Computed values

1. rhombohedral InGa3P4 in R3m: PBEsol mean electron mass 0.12 electron masses
2. InGaP2 in P-4m2: PBE transverse speed of sound in a polycrystal 2.997 km/s, elastic Debye temperature 345.8 K
3. trigonal CdZn3S4 in P3m1, +0.75% biaxial strain in the (10-10) plane: HSE06@PBE calculated smallest direct gap 2.433 eV [measured: Cd0.25Zn0.75S (alloy, P63mc): band gap = 3.2 eV (film, optical absorption)]
4. trigonal WMoSeTe2S in P3m1, +1.5% biaxial strain in the (0001) plane: r2SCAN hole mass (harmonic mean over directions) 0.871 m_e
5. monoclinic TaNb2C3 in C2/m, C2/m order with 39% unlike pairs: PBEsol density of states within about 0.4 eV of the Fermi level 0.435 states/eV per atom, energy relative to the C2/m order with 44% unlike pairs 0.216 meV/atom
6. rhombohedral BaMgSTe in R3m: SevenNet-l3i5+D3(BJ) (machine-learned potential) energy of formation -1.51 eV per atom
7. cubic Li3SbTe4 in Pm-3m: LAK (remark: doubtful: it includes the strain energy of another functional's geometry) energy of formation -0.19 eV per atom
8. monoclinic B8N7P in Cm, +1.6% uniaxial strain along [100], other dimensions held: PBE mean distance to the nearest neighbour 1.597 Å, shortest distance from B to its first shell of neighbours 1.560 Å, longest distance from B to its first shell of neighbours 1.853 Å
9. monoclinic GeHfO4 in P2_1/m: PBEsol lattice constant a 6.046 Å, lattice constant b 3.860 Å, lattice constant c 8.957 Å, density 5.009 g/cm³, mean distance to the nearest neighbour 1.830 Å, β of the conventional cell 91.82 °
10. monoclinic Ca2Co2Ga in C2/c: PBE largest spin moment on one atom 0.770 μB
11. cubic PdSi in Fm-3m: LDA energy of formation -0.15 eV per atom [measured: PdSi (Pnma): formation enthalpy = -54 kJ/mol]
12. orthorhombic TaTi2NbSi8 in Amm2: PET-OMAD-S (machine-learned potential) volume 14.2 Å³ per atom
13. tetragonal Sn2GeSi5 in P-42m: r2SCAN elastic constant C13 49.48 GPa, elastic constant C33 129.3 GPa, elastic constant C44 62.59 GPa, Poisson's ratio (Hill average) 0.220, Vickers hardness (empirical estimate) 7.827 GPa, longitudinal speed of sound in a polycrystal 6.059 km/s
14. trigonal W3MoSe6Te2 in P3m1: LDA volume 20.6 Å³ per atom
15. tetragonal Hf2SiGeO8 in I-4: PBEsol density 8.184 g/cm³, mean distance to the nearest neighbour 1.786 Å, lattice constant a 4.779 Å, lattice constant c 10.41 Å, mean distance from the Hf site to its 8 nearest neighbours 2.178 Å
16. tetragonal Ca2CdZnO4 in P4/mmm: PBE energy of formation -2.01 eV per atom